Calculated properties

## tetragonal TiAu4(110) (I4/m, tetragonal), 4.6 Å film
WC results
work function: 4.82 eV

## NiAs-type SnCu (P63/mmc), (10-10) surface, 3.5 Å film
DFT-LDA results
work function: 4.53 eV

## Au2InSn (Pmn21), (100) surface, 8.1 Å film
DFT (PBEsol) results
work function: 4.30 eV

## orthorhombic cerium tritelluride (Cmcm, orthorhombic), 2D form, 1 layer
DFT-LDA results
remark: doubtful
work function: 4.97 eV

## orthorhombic NbPdSi(001) (Pnma, orthorhombic), 15.0 Å film
DFT-LDA results
work function: 4.49 eV

## orthorhombic FeCoPtNi(110) (Pmm2, orthorhombic), 8.4 Å film
DFT (PBEsol) results
work function: 5.21 eV

## hexagonal MoSSe (P6_3mc, hexagonal), 2D form, 5 layers
PBE+D3(BJ) results
remark: doubtful
work function: 3.59 eV

## orthorhombic MnFeGaBi(100) (Pmn2_1, orthorhombic), 6.2 Å film
DFT (PBEsol) results
work function: 4.29 eV

## SrBiTe2F, neutral Te-on-Bi antisite in a sheet, 20-atom cell
HSE06 hybrid DFT results
remark: doubtful: the k-mesh, or the interpolation on it, may be too coarse
work function: 4.69 eV

## TiSi (Cmmm), (010) surface, 12.3 Å film
DFT (PBE) results
work function: 3.56 eV

## orthorhombic ordered W0.5Mo0.5(010) (Cmmm, orthorhombic), 4.5 Å film
DFT (PBE) results
work function: 4.50 eV

## Ge2RhVTe6, 2D form
DFT (PBE) results
work function: 4.87 eV

## orthorhombic HfPtGe2(100) (Pmn2_1, orthorhombic), 7.7 Å film
DFT (PBEsol) results
work function: 4.44 eV

## RhPd, (110) film, about 8 Å thick ({100} on the underlying cubic axes), with Fe for the outermost Pd
DFT (PBEsol) results
work function: 4.87 eV

## monoclinic TiSnS2Se2 (Cm, monoclinic), 2D form, 2 layers
DFT-LDA results
remark: doubtful
work function: 6.11 eV

## trigonal Au2CuSn3(10-10) (P-3m1, trigonal), 11.1 Å film
DFT (PBE) results
work function: 4.31 eV

## WMo2 (Fmmm), (010) surface, 11.1 Å film
rev-vdW-DF2 results
work function: 4.80 eV

## WGeSi, (110) film, about 9 Å thick, with Sn for the outermost Ge
DFT (PBEsol) results
work function: 4.49 eV

## δ-TiH2 (Fm-3m), (111) surface, 17.9 Å film
DFT (PBEsol) results
work function: 4.24 eV

## monoclinic RuPdGeSi(100) (P2_1, monoclinic), 14.4 Å film
r2SCAN meta-GGA results
work function: 4.41 eV

## tetragonal niobium arsenide(100) (I4_1md, tetragonal), 8.6 Å film
DFT (PBE) results
work function: 4.58 eV

## rock salt cadmium oxide(001), 14.1 Å film
DFT (PBEsol) results
work function: 5.00 eV

## NaTl-type LiZn(111), 7.0 Å film
DFT-LDA results
work function: 2.96 eV

## B2 MgSc(110), 5.0 Å film
RPBE results
work function: 3.38 eV

## NiIrSi2 (Pmn21), (100) surface, 6.9 Å film
vdW-DF-cx results
work function: 5.02 eV

## Cu3Au-type PtCu3(111), 10.8 Å film
optB88-vdW results
work function: 5.31 eV

## trigonal Co2Al(11-20) (P-3m1, trigonal), 4.0 Å film
DFT (PBEsol) results
work function: 4.63 eV

## CaBe2Ge2 (P4/nmm), (100) surface, 3.9 Å film
rSCAN results
work function: 3.93 eV

## Y2Ni2BiSb (R3m), (11-20) surface, 6.8 Å film
DFT (PBE) results
work function: 3.70 eV

## 1T-tantalum disulfide (P-3m1, trigonal), 2D form, 2 layers
optB88-vdW results
work function: 5.26 eV
measured: TaS2 (P-3m1): work function = 5.2 eV

## MgCuP (Pnma), (100) surface, 12.9 Å film
DFT-LDA results
work function: 2.42 eV

## Fe (Fm-3m), (001) surface, 18.7 Å film
DFT-LDA results
remark: doubtful
work function: 4.73 eV
measured: Fe (bcc, Im-3m): work function = 4.68 eV (single crystal, (001) face)